tetradymite-type Sb2Te2Se in R-3m, no. 166
functional: rev-vdW-DF2
volume: 33.6 Å³/atom
lab value: volume = 30.32 Å³/atom (302 K, diffraction)

ordered Bi2Te1.5S1.5 in R3m, no. 160
functional: r²SCAN+rVV10
volume: 30.3 Å³/atom